HSE12s predicts that ZrNbCAs(11$\bar{2}$0) surface (space group P$\bar{3}$m1) (8.4 Å film) (remark: doubtful: it includes the strain energy of another functional's geometry) has a surface energy of 2.39 J/m2.
HSE06 predicts that the (100) surface of Na2BaSiSe4 (space group I-42m) (3.7 Å film) has an ionization potential of 6.01 eV.
In the lab, Cs2CeCl6 (P-3m1) shows a volume of 32.48 Å³/atom (diffraction). optB88-vdW gives Cs2CeCl6 (space group Fm-3m, #225) a volume of 32.5 Å³/atom.
r²SCAN gives Ca$_{2}$Rh(111) surface (space group Fm$\bar{3}$m) (3.9 Å film) a density of states within about 0.2 eV of the Fermi level of 0.760 states/eV per atom.
r²SCAN predicts that neutral S on the Bi site (S$_\text{Bi}$) in YTl$_{2}$BiS$_{4}$ (space group P2/m) (32-atom cell) has a mean outward shift of the defect site's first shell of neighbours of 0.026 Å and a largest shift of a host atom of 0.428 Å.
r²SCAN gives a slab cut parallel to the (110) plane of ScPt (about 14 Å thick, with Pd for the outermost Pt) a computed band gap of 0.00 eV.
GGA-PBEsol gives a Co atom occupying a Ni lattice site (Co$_\text{Ni}$) in NiRh$_{2}$S$_{4}$ (space group I4$_{1}$/amd) (1 in 4) a density of states within about 0.4 eV of the Fermi level of 0.568 states/eV per atom.
WC predicts that HgTlCl(100) surface (space group P4/nmm) (8.7 Å film) has an ionization potential of 5.20 eV.